Experimentally, SrS (Fm-3m) at ambient pressure has a band gap of 4.1 eV. Within LDA, NaCl-type strontium monosulfide (at 8 GPa) is found to have a theoretical band gap of 1.85 eV.